Computed values

ordered GeSe₀.₅Te₀.₅ [Cm, monoclinic], -1% biaxial strain parallel to (010) by LDA -> volume per atom 23 Å³/atom
thallium fluorosilicate [Fm3̄m, cubic] by HSE06@PBE -> calculated bandgap 6.0 eV
platinum [Fm3̄m, cubic] by LDA -> volume per atom 15 Å³/atom; vs measured: volume 15.09 Å³/atom (diffraction)
ZnSnO₂ [Imma, orthorhombic] by r²SCAN+rVV10 -> calculated bandgap 1.6 eV
molybdenum monocarbide [F4̄3m, cubic], with the lattice vectors of TaC by PBEsol (remark: without LO-TO splitting) -> highest Γ-point phonon frequency 481 cm-1
SnGe [F-43m] by PBEsol (remark: without LO-TO splitting) -> highest Γ-point phonon frequency 230 cm-1
tetragonal BaNi2As2 [I4/mmm], at 3 GPa by RPBE -> calculated bandgap 0.0 eV; vs measured: BaNi2As2 (I4/mmm) at ambient pressure: band gap 0 eV (metallic, no gap)
ordered In₀.₅Ga₀.₅Se [R3m, rhombohedral] by SevenNet-0+D3(BJ) (machine-learned potential) -> volume per atom 27 Å³/atom
AgCuIn2Se4 [Ama2] by PET-OMat-S (machine-learned potential) -> transverse elastic wave velocity in the polycrystal 1.679 km/s, ΘD (elastic) 186.8 K
Zr5CN4 [R-3m] by RPBE -> volume per atom 13 Å³/atom
Ni₅Au₇AgSb₃ [Amm2, orthorhombic] by PBE -> density of states within about 0.4 eV of the Fermi energy 0.645 states/eV per atom
WNbS₂Se₂ [P3m1, trigonal], +3% biaxial strain parallel to (0001) by PBE+D3(BJ) -> density of states within about 0.2 eV of the Fermi energy 0.498 states/eV per atom, total energy per atom referenced to zero strain 23.60 meV/atom, direction-averaged in-plane stress σip (positive for tension) 6.423 GPa
GdAgPb [P63/mmc] by PBEsol (remark: doubtful) -> density of states within about 0.2 eV of the Fermi energy 0.738 states/eV per atom, spin polarization P close to the Fermi level -41.14 %
Ge2SiN4 [P21/m], -2.4% biaxial strain in the (010) plane by PBE -> longest Ge–X distance (X = first-shell neighbor) 1.852 angstrom, lattice strain Δd/d0 of the (010) planes 1.237 %
α-trisilicon tetranitride [P31c, trigonal] by GFN1-xTB (tight binding) (remark: doubtful) -> reciprocal of the direction-averaged inverse hole effective mass 2.506 m₀
CuPt [P4/mmm, tetragonal], at 3 GPa by LDA -> mean Fermi speed 4.057 10⁵ m/s
WSSe, sheet, +3.2% biaxial strain in its plane by PBEsol+SOC -> electron effective mass 0.36 m₀
Pt4Pd2Ge3 [Amm2] by PBE -> density of states within about 0.2 eV of the Fermi energy 0.264 states/eV per atom
Sc₃TlN [Pm3̄m, cubic] by PBEsol -> volume per atom 17 Å³/atom
ordered In₀.₇₅Ga₀.₂₅Se [P3m1, trigonal] by PET-OMAD-S+D3(BJ) (machine-learned potential) -> enthalpy of formation -0.4 eV/atom
MnCoPdNi [Pmm2, orthorhombic] by r2SCAN -> magnetic moment 1.7 μB per atom
ordered Sc₀.₅In₀.₅N [P3m1, trigonal] by PET-MAD-S 1.6 (machine-learned potential) -> elastic stiffness coefficient c44 53.80 GPa
1T-chromium diselenide, +2% uniaxial deformation along [112̄0] by rVV10 -> volume per atom 21 Å³/atom
FeCoNi [Imm2], +3% biaxial strain in the (001) plane by PBEsol -> density of states within about 0.2 eV of the Fermi energy 1.240 states/eV per atom, mean Fermi speed 2.379 10⁵ m/s, spin polarization P close to the Fermi level -73.38 %, maximum site-projected spin moment 2.668 μB
WMoIrPt [Pmm2, orthorhombic] by RPBE -> density of states within about 0.2 eV of the Fermi energy 0.511 states/eV per atom, mean Fermi speed 5.273 10⁵ m/s
VN [Fm-3m] by MACE-MPA-0 (machine-learned potential) (remark: without LO-TO splitting) -> highest Γ-point phonon frequency 234 cm-1
LiCd₂ [P6/mmm, hexagonal], with the lattice vectors of LiAg₂ by PBE -> calculated bandgap 0.0 eV
Al4NPAs2 [Cm], -1.5% biaxial strain in the (001) plane by PBEsol -> volume per atom 18 Å³/atom
MgSnZn₂O₄ [P4̄2m, tetragonal], -1.6% uniaxial deformation along [001] by mBJ (remark: doubtful) -> reciprocal of the direction-averaged inverse hole effective mass 1.974 m₀
SrNi₅ [P6/mmm, hexagonal], with the lattice vectors of LaNi₅ by r²SCAN+rVV10 -> density of states within about 0.2 eV of the Fermi energy 0.884 states/eV per atom, spin polarization P close to the Fermi level -70.48 %, maximum site-projected spin moment 0.567 μB
Ba₃Al₂Si₂ [Immm, orthorhombic], +2% biaxial strain parallel to (010) by PBEsol -> volume per atom 31 Å³/atom; vs measured: unstrained Ba3Al2Si2 (Immm): volume 29.86 Å³/atom (diffraction)
Hf₅ZrN₆ [P6̄2m, hexagonal], +1.5% uniaxial deformation along [0001] by PBE -> mean transverse strain ε_trans -0.276 %